First-principles data

formula	space group	system	theory	remark	result	expt.
lanthanum gallium telluride La2GaTe	R-3m	-	DFT (PBEsol)	-	ΔHf -1.0 eV per atom	-
Sn4Pb intermetallic	P-3m1	on the lattice of In4Pb	r2SCAN meta-GGA	-	density of states within about 0.2 eV of the Fermi energy 0.496 states/eV per atom	-
magnesium acetylide	P4_2/mnm	+1.5% biaxial strain in the (110) plane, other dimensions held	r2SCAN50	-	calculated band gap 6.6 eV	-
B2 RuSc	-	-	DFT (PBEsol)	-	atomic volume 16 Å³ per atom	volume 16.43 Å³/atom (diffraction)
HfS3Se3Zr2	R3	-	r2SCAN meta-GGA	-	conduction-band effective mass 0.61 m0	-
CoNiAgCu intermetallic	Pmm2	+1% uniaxial strain along [001]	PBEsol+DMFT	-	maximum long-time d-shell magnetic moment in the paramagnetic phase 1.375 μ_B; maximum short-time (τ = 0) d-shell moment 1.758 μ_B; QP mass enhancement 4.174	-
AsSbZn	P3m1	on the lattice of HgSbAs	r2SCAN meta-GGA	doubtful	average band velocity magnitude at EF 7.778 10⁵ m/s	-
VFe2Pt2 intermetallic	C2/m	+1% uniaxial strain along [010]	DFT (PBEsol)	doubtful	magnetic moment 0.9 μ_B/atom	-
lutetium iron germanide Lu3Fe4Ge4	Immm	-	DFT (PBE)	-	magnetic moment 0.0 μ_B/atom	-
CoPt5Cu4 intermetallic	P4/mmm	-	EAM (force field)	-	K0 201 GPa	-
AuNiS2	P2/c	-	r2SCAN meta-GGA	-	minimum distance from Au to any other atom 2.341 Å	-
Ca4BiTe2Br	Cmme	-	DFT-LDA	-	calculated band gap 0.3 eV	-
Al3Mo13	Amm2	-	DFT (PBEsol)	-	density of states within about 0.4 eV of the Fermi energy 0.670 states/eV per atom	-
CsCl-type RuTa	-	-	r2SCAN meta-GGA	-	density of states within about 0.2 eV of the Fermi energy 1.517 states/eV per atom; average band velocity magnitude at EF 3.352 10⁵ m/s	-
HfTiAg3 intermetallic	P4mm	on the lattice of HfTiCu3	SCAN+rVV10	-	magnetic moment 0.1 μ_B/atom	-
Ti2FePt9 intermetallic	P4/mmm	-	DFT (PBEsol)	not the ground state	atomic volume 15 Å³ per atom	-
VMnGaC	P-3m1	-	MACE-MPA-0 (machine-learned potential)	-	atomic volume 11 Å³ per atom	-
Ti4Pt7Ge6	Im-3m	at 2.5 GPa	DFT (PBEsol)	-	atomic volume 15 Å³ per atom	-
O2SSbZr4	P-6m2	on the lattice of Zr4C2SbS	HISS	-	density of states within about 0.2 eV of the Fermi energy 0.483 states/eV per atom	-
RhSn2 intermetallic	Fm-3m	-	HSE06 hybrid DFT	-	calculated band gap 0.0 eV	RhSn2 (C16, I4/mcm): band gap 0 eV (a metal, no gap)
YNbSe4	C2/c	+2.25% biaxial strain in the (100) plane	rMS-RPBEl	-	calculated band gap 0.2 eV	-
Pd3Ag2	P4/mmm	+2% biaxial strain in the (001) plane	DFT (PBEsol)	-	mean in-plane stress σ∥ (positive = tensile) 2.227 GPa	-
Ni6CuCo intermetallic	P4/mmm	-	MACE-MPA-0 (machine-learned potential)	-	Hill shear modulus 95.70 GPa; VRH-averaged elastic modulus E 248.1 GPa; single-crystal elastic constant C11 354.7 GPa; single-crystal elastic constant C12 91.66 GPa; single-crystal elastic constant C13 164.3 GPa; single-crystal elastic constant C33 276.9 GPa	-
rock-salt strontium oxide	Fm-3m	-	optPBE-vdW	-	Hill shear modulus 57.32 GPa; VRH-averaged elastic modulus E 141.1 GPa; single-crystal elastic constant C11 172.6 GPa; single-crystal elastic constant C12 44.98 GPa; single-crystal elastic constant C44 53.37 GPa	shear modulus 58.1 GPa (298 K), Young's modulus 143 GPa (cubic, 293 K, polycrystal average from single-crystal data), C11 170 GPa (298 K), C12 45 GPa (ultrasonic pulse-echo), C44 59.5 GPa (single crystal, 200 K)
AsPRu	P2/m	-	WC	doubtful: it includes the strain energy of another functional's geometry	ΔHf -0.5 eV per atom	-
zirconium aluminum nitride Zr7AlN2	Fm-3m	-	BLYP	-	density of states within about 0.2 eV of the Fermi energy 0.933 states/eV per atom	-
TiRu6Si5	Cmmm	-	OFR2	-	calculated band gap 0.0 eV	-
Cs3TaO4	I-42m	-	DFT (PBEsol)	-	atomic volume 27 Å³ per atom	-
iron vanadium sulfide FeV2S6	C2/m	-	r2SCAN+D3(BJ)	doubtful	density of states within about 0.2 eV of the Fermi energy 0.309 states/eV per atom	-
As2O2S2Se	C2/c	-	rev-vdW-DF2	-	conduction-band effective mass 0.47 m0	-
boron subarsenide (B6As)	-	-	PBEsol+D3(BJ)	-	atomic volume 9 Å³ per atom	-
cesium iron antimonide CsFeSb	P4/nmm	-	DFT-LDA	-	density of states within about 0.2 eV of the Fermi energy 1.258 states/eV per atom; maximum site-projected spin moment 1.951 μ_B	-